Simulation summary

When As1 Ni2 O8 P1 [No. 44] is calculated with PET-OMat-S (machine-learned potential), the volume is 9 Å³/atom. When a free-standing 2D crystal of Hf2 P1 Se2 [No. 166] (1 layer thick) is calculated with optB86b-vdW (remark: doubtful: it includes the strain energy of another functional's geometry), the ΔHf is -1.3 eV atom⁻¹. When the (100) Sn1 Ti2 Zn1 surface [No. 139] (8.0-Å-thick slab) is calculated with MS1, the calculated band-gap energy is 0.0 eV. When Ag6 Ca2 Zn1 [No. 164] is calculated with DFT-PBEsol, the ΔHf is -0.2 eV atom⁻¹. We ran DFT-r2SCAN on neutral Sn_i in Au2 Cu1 Sn3 [No. 149] (36-atom simulation cell) and found that its density of electronic states g(E) within roughly 0.4 eV on either side of the Fermi level is 0.337 states/eV per atom. When a (10-10) slab of Fe2 Ge1 (about 11 Å thick, with platinum in place of the outermost iron) is calculated with BLYP, the work function is 4.6 eV. When the (100) Al2 Ga2 Mn3 surface [No. 12] (8.1-Å-thick slab) is calculated with HISS (remark: doubtful: it includes the strain energy of another functional's geometry), the surface energy σ is 1.2 J m-2. When arsenic dioxide [No. 62] is calculated with HSEsol, the calculated minimum direct energy gap is 5.648 eV. When Ag2 Ge1 Te3 [No. 36] is calculated with DFT-HSE06, the calculated band-gap energy is 0.7 eV. Measurements on Ag2 Ge1 Te3 (phase not stated) find a band gap of 0.25 eV (thermal gap, transport). We ran DFT-HSE06 on the (11-20) Li1 Lu1 S1 Te1 surface [No. 156] (8.2-Å-thick slab) and found that its surface energy σ is 0.5 J m-2. When a neutral Gd interstitial in CsGdTe4 [P4/nbm] (24-atom cell) is calculated with DFT-r2SCAN (remark: doubtful), the net magnetic moment of the simulation cell (spin only) is 34.89 μ_B and the largest atomic spin magnetic moment is 7.103 μ_B. When zinc-blende CdSe [F-43m] is calculated with PBEsol+D3, the volume is 28 Å³/atom. Experimentally, CdSe (P63mc) has a volume of 28.05 Å³/atom (diffraction). We ran OFR2 on Ga1 Ir2 Zn2 [No. 127] and found that its density of electronic states g(E) within roughly 0.4 eV on either side of the Fermi level is 0.286 states/eV per atom. When Cu4 Na1 Se4 [No. 164] is calculated with AM05, the density of electronic states g(E) within roughly 0.4 eV on either side of the Fermi level is 0.283 states/eV per atom. When neutral V_S (next to 4 Cd and 2 Sn) in Cd7 S2 Se6 Sn1 [No. 1] (pure-element reservoirs, 32-atom supercell) is calculated with DFT (LDA) (remark: doubtful: it includes the strain energy of another functional's geometry), the formation enthalpy is 2.1 eV. When the (11-20) C1 N3 V1 W3 surface [No. 156] (5.7-Å-thick slab) is calculated with PET-MAD-S 1.6 (machine-learned potential), the surface energy σ is 2.7 J m-2. We ran SCAN+rVV10 on As_Ge in Ge1 Pd1 S1 [No. 29] (1-in-8 replacement) (remark: doubtful: it includes the strain energy of another functional's geometry) and found that its ΔE_sub is 0.4 eV. We ran SevenNet-l3i5 (machine-learned potential) on Al2 Ga1 In3 N4 P2 [No. 5] and found that its polycrystalline P-wave velocity is 5.602 km s⁻¹, its vt (polycrystal) is 2.752 km s⁻¹ and its Debye temperature from elastic constants is 363.2 K. We ran DFT-HSE06 on Au3 Ba1 Si1 [No. 160] and found that its calculated band-gap energy is 0.0 eV. When P_As in As1 Cs1 Zn1 [No. 12] (1-in-12 replacement) is calculated with DFT-r2SCAN, the ΔE_sub is 0.1 eV. We ran DFT-HSE06 on the (100) surface of BiGaO3 [Pnma] (8.4 Å film) and found that its mean nearest-neighbour distance is 1.984 angstrom, its film thickness t from the outermost nuclear positions is 7.561 angstrom and its minimum distance between any two atoms is 1.862 angstrom. When Br2 F3 Tl5 [No. 12] is calculated with DFT-HSE06, the calculated largest gap near EF is 3.316 eV and the calculated ε(lowest unoccupied) − ε(highest occupied) is 3.316 eV. We ran r²SCAN+D3(BJ)+SOC on neutral V_Hf in As6 Ca3 Hf2 Y1 [No. 12] (36-atom simulation cell) and found that its density of electronic states g(E) within roughly 0.4 eV on either side of the Fermi level is 0.441 states/eV per atom. When the (101) Hf5 Rh1 Sb2 surface [No. 140] (12.2-Å-thick slab) is calculated with r²SCAN+SOC (remark: doubtful: it includes the strain energy of another functional's geometry), the surface energy σ is 1.6 J m-2. When Cd3 Te7 Zn4 [No. 160] is calculated with SevenNet-l3i5 (machine-learned potential), the GH is 15.52 GPa, the polycrystalline Young's modulus (Hill) is 41.05 GPa, the stiffness matrix element C11 is 62.95 GPa, the stiffness matrix element C12 is 27.73 GPa, the stiffness matrix element C13 is 23.53 GPa and the stiffness matrix element C33 is 71.97 GPa. We ran DFT-HSE06 on Mg2 S1 Se8 Te1 Zn8 [No. 5] and found that its calculated band-gap energy is 2.5 eV. We ran MACE-MPA-0 (machine-learned potential) on the (110) Fe5 Si4 W1 surface [No. 123] (3.8-Å-thick slab) and found that its surface energy σ is 1.9 J m-2. We ran DFT-PBEsol on neutral Hg_i in Ag1 F6 Hg1 [No. 2] (32-atom simulation cell) and found that its largest displacement of a host atom is 0.752 angstrom. We ran DFT-HSE06 on a (010) slab of titanium orthosilicate (about 9 Å thick, orientation given in the ordered crystal's axes, with selenium in place of the outermost oxygen) (remark: doubtful: the run may have ended in a false, metastable or unconverged electronic or spin state) and found that its calculated band-gap energy is 0.0 eV. When a neutral Ga-on-Y antisite in Y2Cu4GaAl3 [P-4m2] (30-atom cell, from the pure elements) is calculated with DFT-PBEsol, the formation enthalpy is 3.1 eV. We ran DFT-HSE06 on the (100) Cu1 In1 Ni2 surface [No. 119] (7.5-Å-thick slab) (remark: doubtful: it includes the strain energy of another functional's geometry) and found that its surface energy σ is 1.6 J m-2. When Rh_Si (6-fold site) in Pt2 Si3 [No. 194] (1-in-18 replacement) is calculated with DFT-HSE06, the ΔE_sub is 0.4 eV.